Calculated properties

According to r²SCAN, chalcopyrite ZnSiAs2 has a formation energy of -0.3 eV/atom. Experiment gives it a formation enthalpy of -92.9 kJ/mol. At the Boltzmann equation in r2SCAN+U level, Cs4ZnP2 (R-3m) shows a share of the lattice thermal conductivity that is tunnelling between modes at 300 K by the Boltzmann equation in r2SCAN+U of 12.57 %, a ratio of the best direction's lattice thermal conductivity to the worst's at 300 K by the Boltzmann equation in r2SCAN+U of 1.17, a lattice thermal conductivity in its worst direction at 300 K by the Boltzmann equation in r2SCAN+U of 0.54 W/(m K), a mean width of the phonons, as a share of their frequency, at 300 K by the Boltzmann equation in r2SCAN+U of 5.45 % and a mean lattice thermal conductivity at 300 K by the Boltzmann equation in r2SCAN+U of 0.60 W/(m K). At the r²SCAN level, ThCu4Au (F-43m) shows a density of 12.10 g/cm³, an energy above competing phases of -8 meV/atom, a cohesive energy of 4.44 eV/atom and a states at Fermi level of 0.51 per eV per atom. At the time-dependent r2SCAN level, FeNi4 (I4/m) shows a main peak of electron energy loss by TDDFT of 29.1 eV. According to r²SCAN, praseodymium silicide (Pr2Si) (Pnma, orthorhombic) has a volume of 29 Å³/atom. At the GGA-PBEsol level, Y4Bi3Te (I4/mmm) shows a bulk modulus of 62 GPa. At the r2SCAN+rVV10 level, the (110) surface of Hg2SeS (P-4m2) shows a surface energy of 0.3 J/m2. At the r2SCAN+rVV10 level, the Pd-Au compound Pd7Au5 (C2/m, monoclinic) shows a formation energy of -0.1 eV/atom. At the r2SCAN+rVV10 level, Sr2GeO4 (P21/c, monoclinic) shows a formation energy of -2.8 eV/atom. At the r²SCAN level, titanium chromium germanide (Ti4CrGe3) (P-31m, trigonal) shows a bulk modulus of 130 GPa. At the HSE level, Hf3Ni3Sb4 (I-43d) shows a lattice thermal conductivity along a at 300 K by the Boltzmann equation in HSE06 of 3.30 W/(m K), a lattice thermal conductivity along b at 300 K by the Boltzmann equation in HSE06 of 3.30 W/(m K), a lattice thermal conductivity along c at 300 K by the Boltzmann equation in HSE06 of 3.30 W/(m K), a free path beyond which half of the heat is carried at 300 K by the Boltzmann equation in HSE06 of 50.9 nm, a mean lattice thermal conductivity with one isotope of each element at 300 K by the Boltzmann equation in HSE06 of 3.33 W/(m K) and a share of the heat-carrying phonons' scattering that is by four-phonon collisions at 300 K by the Boltzmann equation in HSE06 of 3.5 %. Experiment gives it a thermal conductivity of 2.7 W/(m K) (polycrystal, 295 K, measured total thermal conductivity). At the r²SCAN level, the (11-26) surface of Fe4Zn (R-3m) shows a surface energy of 2.3 J/m2. According to G0W0 from r2SCAN, with spin-orbit coupling where it matters, averaged at 300 K, over all directions, fergusonite LuNbO4 (C2/c) has a mean electron mass by G0W0 of 2.03 mₑ. According to r²SCAN, the Sr-Ag-In compound SrAgIn4 (Cmcm, orthorhombic) has a phonon-limited resistivity at 300 K along the best direction in r2SCAN of 22.94 μΩ cm, a ratio of the highest to the lowest resistivity by direction in r2SCAN of 1.59, a phonon-limited resistivity at 77 K by Ziman's formula in r2SCAN of 6.46 μΩ cm, a rise of the phonon-limited resistivity with temperature at 300 K in r2SCAN of 0.340 % per K, a Drude lifetime of the electrons at 300 K in r2SCAN of 8.1 fs and a plasma energy in r2SCAN of 4.58 eV. According to HSE, AgGa3As2Se2 (P-4m2, tetragonal) has a magnetic moment of 0.0 μB/atom. According to r2SCAN+rVV10, rhombohedral graphite (C) has a formation energy of 0.0 eV/atom. As measured, C (diamond, Fd-3m) has a formation enthalpy of 1.9 kJ/mol, or 0.0197 eV/atom.